Simulation summary

When a 2D slab of HgGeI₄ is calculated with PET-OMat-S (machine-learned potential) (remark: without LO-TO splitting), the highest zone-center phonon is 155 cm-1.
When cubic ZrO₂ is calculated with DFT-PBEsol (remark: without LO-TO splitting), the highest zone-center phonon is 566 cm-1. In the lab, ZrO2 (monoclinic, P21/c) shows a highest zone-centre phonon of 753 cm⁻¹ (powder, Raman spectroscopy).
When hexagonal diamond Si (space group P6₃/mmc, no. 194) (+2.4% [11̄00] uniaxial strain, lateral dimensions fixed) is calculated with modified Tersoff (force field) (remark: without LO-TO splitting), the highest zone-center phonon is 608 cm-1. In the lab, unstrained Si (4-layer polytype, P63/mmc) shows a highest zone-centre phonon of 516 cm⁻¹ (powder, Raman at room temperature).
When AuZn₃ (space group P6̄m2, no. 187) is calculated with DFT-PBEsol (remark: without LO-TO splitting), the highest zone-center phonon is 216 cm-1.
We ran PBE+D3(BJ) on SnSeTe (space group P6₃mc, no. 186) (remark: without LO-TO splitting) and found that its highest zone-center phonon is 165 cm-1.
When VMoN₂ (space group P6̄m2, no. 187) (+1% biaxial strain parallel to (0001)) is calculated with DFT-PBEsol (remark: without LO-TO splitting), the highest zone-center phonon is 633 cm-1.
When trigonal Te (pressurized to 1 GPa) is calculated with DFT (LDA) (remark: without LO-TO splitting), the highest zone-center phonon is 125 cm-1. Measurements on Te (P3221) at ambient pressure find a highest zone-centre phonon of 141 cm⁻¹ (Raman at room temperature).
When Pd3CuSn2 (space group Immm) is calculated with DFT-PBE (remark: without LO-TO splitting), the highest zone-center phonon is 184 cm-1.